DFT results

| Compound | Symmetry | System | experimental value | Functional | Remark | Result |
|---|---|---|---|---|---|---|
| Ru3Ni | Cmc21 | -1% uniaxial strain along [001] | - | GGA-PBE | - | longest Ni bond length in the first coordination shell 2.689 angstrom; average transverse strain 0.266 % |
| MgLa2ZrO6 | P21/c | +0.75% uniaxial strain along [100] | - | GGA-PBEsol | - | V/N 13 Å^3/atom |
| CdZn$_{2}$S$_{3}$ | I$\bar{4}$m2 | - | - | Stillinger-Weber (force field) | - | V/N 21 Å^3/atom |
| PtNiAl$_{3}$ | P3m1 | under uniaxial strain of +0.8% in the [1$\bar{1}$00] direction | - | GGA-PBE | - | average transverse strain -0.215 % |
| BaLaNi$_{2}$S$_{6}$ | Fm$\bar{3}$m | - | - | PET-OMat-S (machine-learned potential) | - | K$_{0}$ 83 GPa |
| InGaNAs | P3m1 | under uniaxial strain of +2.4% in the [11$\bar{2}$0] direction | - | GGA-PBEsol | - | density of states within about 0.2 eV of the Fermi energy 0.120 states/eV per atom; strain energy 2.558 meV atom⁻¹; uniaxial stress (+ tensile, − compressive) 1.956 GPa |
| In$_{2}$Al$_{2}$As$_{3}$P | P1 | - | - | PET-OMat-S (machine-learned potential) | - | heat of formation -0.4 eV/atom |
| SnGeSi$_{2}$O$_{8}$ | P1 | biaxially strained by +0.5% in the (001) plane | - | GGA-PBE | - | strain energy -0.073 meV atom⁻¹; mean biaxial stress (tension positive) 0.163 GPa |
| PtNiTe2 | P-3m1 | - | - | LDA | - | density of states within about 0.2 eV of the Fermi energy 0.642 states/eV per atom |
| Zr$_{2}$Mn$_{12}$GaSn$_{11}$ | P$\bar{6}$m2 | - | - | GGA-PBE | - | V/N 17 Å^3/atom |
| ordered Cd$_{0.25}$Zn$_{0.75}$O | P3m1 | biaxially strained by -0.75% in the (0001) plane | Cd0.25Zn0.75O (alloy, P63mc): band gap 2.46 eV (film, near-band-edge luminescence) | GGA-PBEsol | doubtful: the gap is so narrow that the bands may be crossed or inverted | calculated lowest direct bandgap 0.100 eV |
| Mn2CoNi | Pmmm | at 8 GPa | - | r²SCAN | - | net spin moment 0.3 μB/atom |
| Cd$_{6}$SSe$_{3}$Te$_{2}$ | P3m1 | - | - | HSE03 | - | calculated bandgap energy 0.0 eV |
| TaAs$_{2}$ | C2/m | biaxially strained by +0.8% in the (010) plane | - | GGA-PBEsol | - | strain energy 2.281 meV atom⁻¹; mean biaxial stress (tension positive) 2.624 GPa |
| ordered Ge$_{0.1}$Si$_{0.9}$ | I$\bar{4}$ | - | - | AM05 | doubtful: it includes the strain energy of another functional's geometry | heat of formation 0.0 eV/atom |
| MgZn2Te3 | Imm2 | - | - | PBE+D3 | - | heat of formation -0.6 eV/atom |
| RuCo$_{4}$Ni$_{2}$ | Cm | biaxially strained by +1.6% in the (010) plane | - | r²SCAN | - | net spin moment 1.3 μB/atom |
| SnBi$_{2}$Te$_{4}$ | I$\bar{4}$m2 | - | SnBi2Te4 (R-3m): formation enthalpy -170.5 kJ/mol (298 K, EMF) | GGA-PBEsol | doubtful: it includes the strain energy of another functional's geometry | heat of formation -0.1 eV/atom |
| Fe$_{3}$GeS$_{4}$O | P$\bar{6}$m2 | - | - | SCAN | - | density of states within about 0.2 eV of the Fermi energy 0.510 states/eV per atom; spin polarization ratio near the Fermi energy -86.29 %; maximum atom-resolved spin moment 3.542 μB |
| In2GaAlS5O | Cm | -3.6% uniaxial strain along [010] | - | SevenNet-l3i5 (machine-learned potential) | - | V/N 20 Å^3/atom |
| AuIn4 | Ccce | - | - | PBEsol+D3(BJ) | - | density of states within about 0.2 eV of the Fermi energy 0.394 states/eV per atom |
| SnMgS$_{2}$ | P4mm | - | - | HSE | - | calculated bandgap energy 1.2 eV |
| CoAg$_{2}$Cu | R3m | under uniaxial strain of -3% in the [0001] direction | - | PET-OMat-S (machine-learned potential) | - | strain energy 6.038 meV atom⁻¹; uniaxial stress (+ tensile, − compressive) -4.411 GPa |
| Cs$_{2}$SnI$_{6}$ | Fm$\bar{3}$m | under uniaxial strain of -2% in the [001] direction | unstrained Cs2SnI6 (Fm-3m): volume 43.67 Å³/atom (293 K, diffraction) | PBE+D3(BJ) | - | V/N 44 Å^3/atom |
| In$_{3}$Sb$_{3}$P$_{4}$As$_{2}$ | Cm | - | - | PET-OMAD-S (machine-learned potential) | - | lowest zone-centre optic mode frequency (negative when imaginary) 20.86 cm⁻¹ |
| Cd$_{2}$HgZnS$_{4}$ | P3m1 | biaxially strained by -1.6% in the (0001) plane | - | GGA-PBE | - | V/N 24 Å^3/atom |
| TaMoS2Se2 | P3m1 | - | - | PBE+D3(BJ) | - | V/N 19 Å^3/atom |
| alpha-CsCl | Pm$\bar{3}$m | biaxially strained by +0.5% in the (001) plane | unstrained CsCl (CsCl type, Pm-3m): electronic permittivity 2.6 (infrared reflectivity oscillator fit) | LDA | - | mean electronic dielectric constant ε$_{∞}$ 3.156 |
| Gd$_{2}$NiAsP | P6$_{3}$/mmc | - | - | PBE+U | - | heat of formation -1.2 eV/atom |
| ZrV2W3 | Cmmm | - | - | GGA-PBEsol | - | density of states within about 0.2 eV of the Fermi energy 0.958 states/eV per atom |
| gamma′-Fe$_{3}$PdN | - | - | - | RPBE | - | density of states within about 0.2 eV of the Fermi energy 0.807 states/eV per atom; spin polarization ratio near the Fermi energy -77.13 %; G$_{H}$ 90.69 GPa; isotropic Young's modulus in the Voigt–Reuss–Hill (VRH) scheme 234.9 GPa; elastic stiffness c11 308.2 GPa; elastic stiffness c12 132.4 GPa |
| cubic K$_{2}$SnBr$_{6}$ | - | -1.5% (110) biaxial strain, out-of-plane dimension fixed | - | GGA-PBE | - | strain energy 1.301 meV atom⁻¹; mean biaxial stress (tension positive) -0.414 GPa |